Calculated properties

GaAlAs2 (space group P3m1), at 1.5 GPa by GFN1-xTB (tight binding) => V/N 22 A^3/atom
Co2 Si2 Zr1 (space group I4/mmm) by DFT-r2SCAN => V/N 13 A^3/atom
NaNO2 (space group Imm2), +2% uniaxial strain along [010] by PBEsol+D3 => V/N 13 A^3/atom [experiment: unstrained NaNO2 (Imm2): volume 13.83 Å³/atom (diffraction)]
CoAl4O7 (space group C2/c) by PBE+U => V/N 12 A^3/atom
MgSnO2 (space group P3m1) by DFT-PBEsol => V/N 16 A^3/atom
Mg2Cd6S3Se5 (space group Cm) by DFT-PBE => V/N 28 A^3/atom
Ba2 O6 Ti1 Zr1 (space group P4/mmm), +3% uniaxial strain along [001] by r²SCAN+rVV10 => V/N 14 A^3/atom
Ag1 P1 Se2 (space group C2/m) by DFT-r2SCAN => V/N 24 A^3/atom
Al1 Ga2 In1 O8 Zn2 (space group Pm), -0.5% uniaxial strain along [100] by PET-OMat-S (machine-learned potential) => V/N 11 A^3/atom
Ba1 O6 Pb1 Sn2 (space group Pmm2) by DFT (LDA) => V/N 14 A^3/atom
CuAu-type InGaP2 by DFT-PBEsol => V/N 23 A^3/atom
Nb1 Re3 S4 Te4 (space group R3m) by DFT-r2SCAN => V/N 22 A^3/atom
Ge4 La1 Lu1 Ru6 (space group P6/mmm), at 3 GPa by DFT-r2SCAN => V/N 17 A^3/atom
Al1 Bi1 Fe2 O6 (space group R3) by DFT-PBEsol => V/N 11 A^3/atom
Ge2SnC3 (space group P3m1) by DFT (LDA) => V/N 13 A^3/atom
SnGe (space group I-4m2) by GFN1-xTB (tight binding) => V/N 20 A^3/atom
GaBNAs (space group R3m) by DFT (LDA) => V/N 12 A^3/atom
I1 P1 Pd2 Sb2 (space group P2_1) by PET-OMat-S (machine-learned potential) => V/N 23 A^3/atom
HfTi2Ni2Si3 (space group Pm) by rSCAN => V/N 14 A^3/atom
Al3 Ga1 N6 Sc2 (space group Cm), +2% uniaxial strain along [001] by SevenNet-l3i5 (machine-learned potential) => V/N 12 A^3/atom
Ge1 O4 Si1 (space group Imm2), at 7.5 GPa by DFT-r2SCAN => V/N 16 A^3/atom
TiGe (space group P63/mmc) by DFT-PBE => V/N 22 A^3/atom
O4 Si1 Sn1 (space group F-43m) by DFT-PBEsol => V/N 22 A^3/atom
AgTe (space group P63/mmc) by DFT-PBE => V/N 25 A^3/atom [experiment: AgTe (Pnma): volume 25.74 Å³/atom (diffraction)]